Simulation summary

DFT (r2SCAN) gives La₅SbBi₄ (I4/m, No. 87) a formation energy per atom of -1.37 eV/atom. MACE-MPA-0 (machine-learned potential) gives intermetallic AlW₃ (Immm, No. 71) a formation energy per atom of 0.02 eV/atom. DFT (PBEsol) gives CoPtSi2 (Pmc21) a formation energy per atom of -0.72 eV/atom. DFT (r2SCAN) predicts that Ag₂PbSiO₄ (I4̄, No. 82) has a formation energy per atom of -1.45 eV/atom. hybrid DFT (HSE06) predicts that RbAsS₃ (Immm, No. 71) has a formation energy per atom of -0.53 eV/atom. SevenNet-0 (machine-learned potential) gives Hf₂TaWC₄ (hafnium tantalum tungsten carbide) (C2/m, No. 12) a formation energy per atom of -0.67 eV/atom. DFT (r2SCAN) gives Mg₂PbHg₄Te₇ (magnesium lead mercury telluride) (R3m, No. 160) a formation energy per atom of -0.44 eV/atom. rMS-RPBEl gives Pu3Ga (P4mm) (remark: doubtful: it includes the strain energy of another functional's geometry) a formation energy per atom of -0.50 eV/atom. Experimentally, Pu3Ga (Pm-3m) has a formation enthalpy of -158.2 kJ/mol (solution calorimetry). MS-PBEl predicts that Al₃PBi₂ (P4/mmm, No. 123) has a formation energy per atom of 0.17 eV/atom. r2SCAN+rVV10+SOC gives MgIr₂Ge₂ (magnesium iridium germanide) (Pmmn, No. 59) a formation energy per atom of -0.33 eV/atom. DFT (r2SCAN) gives PbHfS₃ (lead hafnium sulfide) (R3̄, No. 148) a formation energy per atom of -1.34 eV/atom. BEEF-vdW predicts that Mg₃Cd₂ZnTe₆ (magnesium cadmium zinc telluride) (P4̄m2, No. 115) has a formation energy per atom of -0.67 eV/atom. r2SCAN+rVV10 gives HfPtO₄ (hafnium platinum oxide) (C2/m, No. 12) (remark: doubtful: it includes the strain energy of another functional's geometry) a formation energy per atom of -2.08 eV/atom. DFT (r2SCAN) predicts that intermetallic Nb₇Rh₆ (R3̄m, No. 166) has a formation energy per atom of -0.42 eV/atom. DFT (PBEsol) predicts that LaCuSb (lanthanum copper antimonide) (P6₃/mmc, No. 194) has a formation energy per atom of -0.81 eV/atom. DFT-LDA predicts that Mo₂As₂P (Imm2, No. 44) (Imm2 site ordering, fraction of unlike pairs = 30%) (remark: doubtful: it includes the strain energy of another functional's geometry) has a formation energy per atom of -0.31 eV/atom. DFT (PBEsol) gives intermetallic VAl₂Fe (Cccm, No. 66) a formation energy per atom of -0.13 eV/atom. RPA@PBEsol gives triiron silicide (Fm3̄m, No. 225) (remark: doubtful: it includes the strain energy of another functional's geometry) a formation energy per atom of -0.24 eV/atom. In experiments on it, the formation enthalpy is -103 kJ/mol, or -0.267 eV per atom (at 298 K, by metal solution calorimetry). PBEsol+D3(BJ) gives BiSeO (I4/mmm, No. 139) a formation energy per atom of -0.89 eV/atom. DFT (PBEsol) gives intermetallic ZrPt₂Sn (P4₂/mmc, No. 131) a formation energy per atom of -0.68 eV/atom. DFT (PBEsol) predicts that Pb₄SnSe₂Te₃ (R3m, No. 160) has a formation energy per atom of -0.42 eV/atom. RPA@r2SCAN gives Mg2Cu3Si (R-3m) a formation energy per atom of -0.20 eV/atom. SCAN+rVV10 gives SnSi₇C₃Ge₅ (R3m, No. 160) (remark: doubtful: it includes the strain energy of another functional's geometry) a formation energy per atom of 0.34 eV/atom. rev-vdW-DF2 gives As₂SeOBr₂ (Pm, No. 6) a formation energy per atom of -0.60 eV/atom.